DFT results

formula & symmetry & system & theory & result & measured \\
\hline
SrMg$_{3}$SiN$_{4}$ & #88 & - & r2SCANh & cell volume per atom 12 Å³/atom & volume = 12.40 Å³/atom (293 K, diffraction) \\
Zr$_{3}$Al$_{3}$C & #227 & - & DFT-r2SCAN & phonon-limited resistivity at 300 K along the most conductive direction (r2SCAN, with any spin-orbit correction) 161.40 uOhm cm & - \\
Sc3GaO6 & R-3 & temperature: 300 & DFT-HSE06 & lattice thermal conductivity along the most conductive direction at 300 K from the Boltzmann transport equation with HSE06 12.65 W m-1 K-1; orientation-averaged phonon thermal conductivity at 300 K excluding phonon-isotope scattering (BTE with the HSE06 hybrid functional) 12.36 W m-1 K-1; 4ph share of the total scattering rate of heat-carrying phonons at 300 K (HSE06 phonon BTE) 2.6 %; Λ$_{50}$ at 300 K (phonon BTE, HSE06) 61.0 nm; lattice thermal conductivity κ$_{a}$ at 300 K (Boltzmann transport, HSE06 hybrid functional) 12.65 W m-1 K-1; κ$_{lat}$ along the b axis at 300 K from the phonon Boltzmann equation in HSE06 12.65 W m-1 K-1 & - \\
CaSnAs & #129 & - & Eliashberg theory (on r2SCAN's linear response, with PBEsol's spin-orbit correction) & Sommerfeld coefficient γ (r2SCAN, SOC-corrected where applicable) 2.40 mJ/(mol K²); anisotropic Eliashberg T$_{c}$ (r2SCAN, with any spin-orbit correction) 0.6 K; electron-phonon interaction constant λ 0.46; superconducting T$_{c}$ within the isotropic approximation to Eliashberg theory 0.5 K; r2SCAN London penetration depth λ$_{L}$ in the clean limit, including any SOC correction 56 nm; ξ$_{clean}$ (r²SCAN, incl. spin-orbit coupling correction, if any) 1751 nm & - \\